According to rev-vdW-DF2, SeTe7Ti4 in P3m1, No. 156 has a mean atomic volume of 27 Å³ per atom.
At the r2SCAN meta-GGA level, K2NiF4-type Ca2SiO4 in I4/mmm (at 4 GPa) shows a mean atomic volume of 10 Å³ per atom. Experiment gives Ca2SiO4 (P21/c) at ambient pressure a volume of 12.36 Å³/atom (diffraction).
According to r2SCAN meta-GGA, Tl2RuCl2Br4 in C2/m (-0.75% biaxial strain in the (010) plane) has an electronic DOS in a window of about ±0.2 eV centered on the Fermi energy of 0.172 states/eV per atom, a degree of spin polarisation around EF of -99.72 %, a highest spin moment of any atom of 1.506 μ_B, an E_strain of 0.386 meV per atom and an average of the two in-plane principal stresses (tension taken as positive) of -0.210 GPa.
According to r2SCAN meta-GGA, Mg2S5Se2Sn5 in R3m, No. 160 has a formation enthalpy of -0.7 eV/atom.
According to r2SCAN meta-GGA, PbSr4O5 in C2/m (on the lattice of BaSr4O5) has a theoretical lowest direct bandgap of 3.260 eV.
According to HSE06 hybrid DFT, CaGeO7SiZr in P1, No. 1 (biaxially strained by -1.6% in the (001) plane) has a lattice constant a of 4.711 angstrom, a unit cell dimension b of 5.505 angstrom, a unit-cell parameter c of 5.653 angstrom, a ρ of 4.077 g/cm^3, a mean nearest-neighbor separation of 1.760 angstrom and a minimum first-shell distance around Ca of 2.275 angstrom.
According to HSE06 hybrid DFT, Cu2GaMn in Fm-3m, No. 225 (relaxed from Fm-3m) has a net magnetic moment μ of 1.0 μ_B/atom.
According to MACE-MPA-0 (machine-learned potential), Ba2HgMoO6 in Fm-3m has a lowest Γ-point phonon frequency excluding acoustic modes (imaginary reported as negative) of -137.4 1/cm.
At the vdW-DF3-opt1 level, Sn2ZnO3 in P21/m shows an effective mass of electrons of 1.24 mₑ.
According to r2SCAN+D3(BJ), InSeBr in P3m1 has an optical absorption threshold at 10 per micron of 2.863 eV, a R(589 nm) of 21.76 %, a refractive index at 589 nm of 2.749, an extinction coefficient k at 589 nm of 0.012, a refractive index at 193 nm of 2.066 and an extinction coefficient k at 193 nm of 2.024.
At the r2SCAN+SOC level, C8H8Br4 in P21/c (remark: doubtful) shows an effective mass of electrons of 2.38 mₑ.
According to SCAN+rVV10, Cd2PbSeTe2 in P3m1, No. 156 (0.5 GPa) has a hole effective mass mh* harmonically averaged over directions of 0.322 mₑ.
At the GW (G0W0@r2SCAN) level, RbZnInCl6 in P312 shows a theoretical E_gap of 6.5 eV.
At the r2SCAN meta-GGA level, stannite-type Cu2GeS4Zn shows an optical absorption threshold at 10 per micron of 1.857 eV, a R(589 nm) of 26.38 %, a refractive index at 589 nm of 2.969, an extinction coefficient k at 589 nm of 0.615, a refractive index at 193 nm of 2.425 and an extinction coefficient k at 193 nm of 1.553. Experiment gives Cu2GeS4Zn (I-4) a refractive index of 2.65 (at 886 nm, variable-angle spectroscopic ellipsometry).
At the HSE06+D3(BJ) level, AgSb2Br12 in P-1 (+2.4% biaxial strain in the (001) plane, other dimensions held) shows a theoretical E_gap of 0.0 eV.
According to PET-OMat-S (machine-learned potential), AuAgPd2In2 in P3m1 has an elastic modulus C11 of 158.5 GPa, an elastic modulus C12 of 99.31 GPa, an elastic modulus C13 of 74.02 GPa, an elastic modulus C33 of 159.2 GPa and an elastic modulus C44 of 17.01 GPa.
At the GGA-PBEsol level, BiSbTa2Ti2 in I4mm, No. 107 shows a mean atomic volume of 20 Å³ per atom.
According to PET-OMat-S (machine-learned potential), Ga4Mn8Ta3Ti in Pm-3m, No. 221 has a mean atomic volume of 13 Å³ per atom.
According to DFT-LDA, AlInTi2 in P4/mmm, No. 123 (biaxially strained by -1.6% in the (100) plane) has a mean atomic volume of 16 Å³ per atom.
At the HSE12 level, FeNi7B4 in Cmm2 (+3% shear strain between [001] and [010]) shows a theoretical E_gap of 0.0 eV.
At the PET-MAD-S 1.6+D3(BJ) (machine-learned potential) level, Pt3Nb2S8 in P-3m1 shows a formation enthalpy of -0.7 eV/atom.
According to r2SCAN meta-GGA, AlBZr2 in R-3m, No. 166 has a formation enthalpy of -0.4 eV/atom.
At the GGA-PBEsol level, Sn4PbGe3Se2Te6 in Pm shows a formation enthalpy of -0.2 eV/atom.
According to BLYP, Cu2RhTi in I4/mmm, No. 139 (+1.5% [100] uniaxial strain) has a mean atomic volume of 14 Å³ per atom.
At the SevenNet-0 (machine-learned potential) level, Cr3Cu in Cmmm shows a G_VRH of 43.16 GPa, a polycrystalline Young's modulus (Hill) of 120.0 GPa, a Poisson's ratio νH in the Hill approximation of 0.390, a speed of sound (longitudinal, polycrystalline) of 5.517 km/s, a transverse sound velocity vt of the polycrystalline aggregate of 2.344 km/s and a Debye temperature from elastic constants of 348.5 K.
At the r2SCAN meta-GGA level, Al4La2NiSi2 in I4/mmm, No. 139 shows a mean atomic volume of 20 Å³ per atom.
According to DFT-LDA, AsK2PSi in Ima2, No. 46 (-0.8% [001] uniaxial strain) has a theoretical E_gap of 0.9 eV.
According to r2SCAN meta-GGA, B6NbSc2 in P6/mmm, No. 191 has an electronic DOS in a window of about ±0.2 eV centered on the Fermi energy of 0.175 states/eV per atom.
At the r2SCAN meta-GGA level, CoNiPtSi3 in Pmm2, No. 25 shows a mean atomic volume of 13 Å³ per atom.
According to SevenNet-l3i5+D3(BJ) (machine-learned potential), CCl3F3Si in C2/m, No. 12 (1 GPa) has a mean atomic volume of 19 Å³ per atom. Measurements on CCl3F3Si (C2/m) at ambient pressure find a volume of 21.24 Å³/atom (diffraction).
At the PET-OMAD-S (machine-learned potential) level, Al4La2MgZn3 in P-4m2, No. 115 (remark: without LO-TO splitting) shows an ω_max(Γ) of 327 1/cm.
According to GGA-PBEsol, CuInSiTe4 in I-4, No. 82 (remark: without LO-TO splitting) has an ω_max(Γ) of 348 1/cm.